DFT results

When Pd6MnNiS8 (P2/m) (+0.5% uniaxial strain along [100]) is calculated with DFT-PBEsol, the volume is 17 Å³/atom.
When PdSn3 (Pmmn) (+1% biaxial strain in the (001) plane) is calculated with DFT (r2SCAN), the energy relative to the unstrained cell is 1.148 meV/atom and the mean in-plane stress, positive in tension is 0.705 GPa.
We ran r2SCAN+rVV10 on SnGe2S3 (P21/m) and found that its volume is 23 Å³/atom.
When paramelaconite (Cu4O3) ((110)-plane biaxial strain: -2.4%) is calculated with DFT (r2SCAN), the volume is 12 Å³/atom. Experimentally, unstrained Cu4O3 (I41/amd) has a volume of 12.09 Å³/atom (diffraction).